Simulation summary

Ac2Al9 (space group I4/mmm, no. 139); r2SCAN meta-GGA; enthalpy of formation: -0.3 eV per atom
In2Al5N4 (space group P3m1, no. 156); r2SCAN meta-GGA; enthalpy of formation: -1.1 eV per atom
LiY2CuSe4(110) slab (space group P21/c, no. 14); r2SCAN meta-GGA; surface formation energy: 0.5 J m-2
OsGe (space group P213); r2SCAN meta-GGA; G-modulus: 72 GPa; Young's modulus of elasticity: 194 GPa
Ba15EuSc16O40(100) slab (space group Pm, no. 6); r2SCAN meta-GGA; surface formation energy: 0.9 J m-2
Ca3V12O29(BO3) (space group P1, no. 1); HSE06 hybrid DFT; enthalpy of formation: -2.6 eV per atom
magnesium molybdate (MgMoO4) (space group P-1, no. 2); r²SCAN+rVV10; theoretical band-gap energy: 4.5 eV; vs measured: MgMoO4 (C2/m): band gap = 4.97 eV (single crystal, optical absorption edge)
Ti17Ir18Sn (space group P4/mmm, no. 123); DFT (PBEsol); enthalpy of formation: -0.8 eV per atom
BeGaAlO4 (space group Pnma, no. 62); DFT (PBEsol); bulk modulus B: 216 GPa
Mg3GaN (space group Pm-3m, no. 221); r²SCAN+rVV10; crystallographic density Dx: 3.39 g/cc; energy relative to competing phases: 88 meV per atom; crystal binding energy relative to isolated atoms: 3.13 eV per atom; Fermi-level density of states: 0.27 per eV per atom
ScSbO4 (space group I41/a, no. 88); r²SCAN+rVV10; theoretical band-gap energy: 3.0 eV
RbY7Te20 (space group P-1); HSE06 hybrid DFT; theoretical band-gap energy: 0.3 eV
Hf5Ta2C6O2 (space group R-3m, no. 166), pH: 7; a Pourbaix diagram (r²SCAN, with tabulated energies of ions and oxides); Pourbaix decomposition energy at pH 7 and 1.23 V: 5.37 eV per atom; dissolved plus gaseous atom fraction on an O- and H-free basis (pH = 7, E = 1.23 V): 46 %; volume of O-bearing solid corrosion products normalized to the volume of material consumed (pH 7, 1.23 V): 1.4
BaBiO2(IO3) (space group Cmc21, no. 36); HSE06 hybrid DFT; theoretical band-gap energy: 3.5 eV
Pd6B(11-1) slab (space group C2, no. 5), slab: large; r2SCAN meta-GGA; ΔE_H* (r2SCAN): -0.71 eV; ΔE_O* (r2SCAN): 1.03 eV; E_ads(H) − E_ads(O) (r2SCAN): -1.73 eV
α-gallium sesquioxide(0001) slab; r2SCAN meta-GGA; ionization potential (IP): 7.0 eV
Cd2ZnBeS4 (space group I-4); r²SCAN+rVV10; volume: 20 Å^3/atom
Sr4Ta2O9 (space group P-3c1, no. 165); HSE06 hybrid DFT; theoretical band-gap energy: 5.8 eV; vs measured: Sr4Ta2O9 (cubic): band gap = 4.81 eV (powder)
barium iron tantalate (Ba2FeTaO6) (space group P4/mmm, no. 123); r²SCAN+U; maximum atomic magnetic moment μ_max: 3.93 μB; spontaneous magnetization: 0.00 T; energy gain of the FM state over the most stable alternative spin configuration: -197 meV per magnetic atom
Ta2Ga2C(10-12) slab (space group P63/mmc, no. 194); r2SCAN meta-GGA; surface formation energy: 2.0 J m-2
Zr3FeAl5 (space group P-3m1, no. 164); r2SCAN meta-GGA; G-modulus: 93 GPa; Young's modulus of elasticity: 222 GPa
In5P18 (space group P3m1); r²SCAN+rVV10; volume: 21 Å^3/atom
NbPt (space group Pmmm, no. 47); r2SCAN meta-GGA; G-modulus: 84 GPa; Young's modulus of elasticity: 224 GPa
BaIr2C (space group P4/mmm); r2SCAN meta-GGA; bulk modulus B: 127 GPa
Bi4ZnW3O16 (space group Ccc2); HSE06 hybrid DFT; theoretical direct band gap: 3.31 eV
SrTiSiO5(001) slab (space group P21/c, no. 14); r2SCAN meta-GGA; surface formation energy: 0.6 J m-2
Hf3In2N2 (space group C2/m, no. 12); r2SCAN meta-GGA; crystallographic density Dx: 11.50 g/cc; crystal binding energy relative to isolated atoms: 5.89 eV per atom; Fermi-level density of states: 0.474 per eV per atom
HfTaB4 (space group R3m, no. 160); r2SCAN meta-GGA; magnetic moment per atom: 0.0 μB per atom
NaNi2CoO6 (space group P2/m), (001) surface, no spin; r²SCAN+U+rVV10; ionization potential (IP): 6.4 eV
Ba2HgSe2(001) slab (space group P4/nmm, no. 129); r²SCAN+rVV10 (remark: may be polar); surface formation energy: 0.3 J m-2
CsGaTe2(130) slab (space group C2/c, no. 15); r²SCAN+rVV10; surface formation energy: 0.2 J m-2
Li2Ba3 (space group R-3, no. 148); r2SCAN meta-GGA; volume: 50 Å^3/atom